Computed values

| crystal | space group | system | theory | remark | ionisation energy [eV] | experiment |
|---|---|---|---|---|---|---|
| SiO2 | - | (001) film, about 9 Å thick, with S for the outermost O | HSE06@PBE | - | 7.9 | - |
| tetragonal γ-lithium aluminum oxide | - | (001) surface, 4.7 Å film | GGA-PBEsol | - | 6.1 | - |
| orthorhombic As₂Ga₃Sb | Imm2 | (010) surface, 18.5 Å film | HSE06@PBE | - | 4.8 | - |
| wurtzite aluminum arsenide | - | (112̄0) surface, 10.0 Å film | RPBE | - | 5.2 | AlAs (F-43m): ionisation energy = 6 eV |
| orthorhombic S₃Sb₄Se₃ | Pmn2₁ | nanosheet, 2 layers | PBE+D3 | - | 5.1 | - |
| MgGeO3 | C2/m | (100) surface, 5.3 Å film | LDA | - | 6.6 | - |
| trigonal GaInSeTe | P3m1 | nanosheet, 3 layers | optB88-vdW | doubtful | 5.2 | - |
| BiS₃Sb | - | nanosheet | PBEsol+D3(BJ) | - | 6.0 | - |
| tetragonal Al₅As₃P₂ | I4̄m2 | (100) surface, 7.9 Å film | HSE | - | 5.9 | - |
| w-BN | P63mc | (11-20) surface, 7.6 Å film | GGA-PBEsol | - | 6.7 | - |
| GeBi2Se2Te2 | R3m | sheet, 1 layer | LAK | doubtful | 5.4 | - |
| cubic SiS₂ (silicon disulfide) | Pa3̄ | (001) surface, 11.4 Å film | GGA-PBEsol | doubtful: the cells may differ in a second way, such as a distortion that only some of them made, so their differences needn't come from the stated change | 5.4 | - |
| trigonal CdSe₂Zn | P3m1 | (112̄0) surface, 8.3 Å film | rev-vdW-DF2 | - | 6.0 | - |
| rhombohedral BiSSbTe₂ | R3m | nanosheet, 2 layers | PBE+D3 | doubtful | 4.9 | - |
| rhombohedral CaCdF₄ | R3̄m | (112̄0) surface, 5.7 Å film | HSE06@PBE | - | 8.4 | - |
| epsilon-lutetium(III) sulfide | - | (0001) surface, 6.0 Å film | HSE06@PBE | - | 5.4 | - |
| MgSb2O6 | P42/mnm | (100) surface, 9.5 Å film | LDA | - | 8.5 | - |
| monoclinic GeO₄Si | P2₁/c | (001) surface, 4.7 Å film | GGA-PBE | - | 8.2 | - |
| 2H-tungsten disulphide | P6₃/mmc | nanosheet, 2 layers | HSE06@PBE | - | 5.6 | WS2 (R3m): ionisation energy = 5.74 eV (film, 1 layer) |
| matlockite-type BaFI | P4/nmm | (100) surface, 11.5 Å film | GGA-PBE | - | 4.9 | - |
| MgZnO2 | P4/mmm | (110) surface, 6.4 Å film | PBE+D3 | - | 4.6 | - |
| trigonal Ge₃Si₂Sn | P3m1 | (112̄0) surface, 4.0 Å film, hydrogen-capped | HSE | - | 5.3 | - |
| hexagonal MoSeTe | P6₃mc | nanosheet, 2 layers | HSE06@PBE | doubtful | 4.3 | - |
| HfSSe | - | Va_Hf⁰ in a sheet, 36-atom cell | GGA-PBEsol | - | 6.2 | - |